Simulation summary

Within r2SCAN meta-GGA, CuAu-ordered Ga0.5Al0.5As (P-4m2, #115) is found to have a binding energy of a hydrogen-like donor of 17.3 meV, an orbital radius of a hydrogen-like donor of 35.1 Å and a static permittivity that screens a point charge of 11.7. Within r2SCAN meta-GGA, Sr2Bi2S5 (Pnma, #62) is found to have a bulk modulus of 47 GPa. Hf2Al3C4 (P63/mmc) was studied in r2SCAN meta-GGA, where its elongation of the equilibrium shape equals 1, its flatness of the equilibrium shape equals 1.208, its mean surface energy of the equilibrium shape equals 2.10 J/m² and its formation energy of a 5 nm particle equals -0.409 eV per atom. Within r2SCAN meta-GGA, Ga2V3O8(10-12) (P63mc, #186) (remark: may be polar) is found to have a surface energy of 1.15 J/m². Experimentally, Zn2TiO4 (alloy, Fd-3m) has a formation enthalpy of -1652 kJ/mol (298.15 K, critical compilation of thermochemical measurements). Zn2TiO4 (dizinc titanate) (Pnma, #62) was studied in r2SCAN meta-GGA, where its formation energy equals -2.29 eV per atom. Within r²SCAN+rVV10, Rb2HgSe2 (Ibam) is found to have a shear modulus of 7 GPa and a Young's modulus of 19 GPa. Within r2SCAN meta-GGA, the (31-3) surface of AgHg2InS4 (Cm) is found to have a surface energy of 0.29 J/m². Mg3In2Se6 (R3, #146) was studied in r²SCAN+rVV10, where its density equals 4.23 g/cm³, its energy above competing phases equals 39 meV/atom and its cohesive energy equals 3.53 eV/atom. Within r2SCAN meta-GGA, Rh6Sn4B (P63/mmc, #194) is found to have a net magnetic moment of 0.00 μB per atom. NaZnAs (P4/nmm, #129) was studied in r²SCAN+rVV10, where its net magnetic moment equals 0.00 μB per atom. Within r2SCAN meta-GGA, SrCu2GeS4(01-12) (P3221, #154) is found to have a surface energy of 0.57 J/m². Within r2SCAN meta-GGA, NiIr2F9 (P321) is found to have a shear modulus of 29 GPa and a Young's modulus of 70 GPa. Within r2SCAN meta-GGA, Ag16Cd7RuSi8O32 (P1, #1) (remark: the magnetic order is undecided) is found to have a net magnetic moment of 0.03 μB per atom. The Cl interstitial (Cl_i) in ordered HgGeAs0.5P1.5 (C2, #5) was studied in the study of a defect (r²SCAN, against HSE06's band edges), where its defect's formation energy in mid-gap, under the growth that favours it equals 2.59 eV and its interstitial's formation energy in mid-gap, from its element equals 0.87 eV. Within the study of adsorption in HSE06+D4 (starting from r²SCAN's structures), Si2BP(102) (I-42d, #122) is found to have an adsorption energy of O by HSE06+D4 of -1.14 eV. Within r2SCAN meta-GGA, AsSe2 (C2, #5) is found to have an electronic permittivity by r2SCAN of 9.44.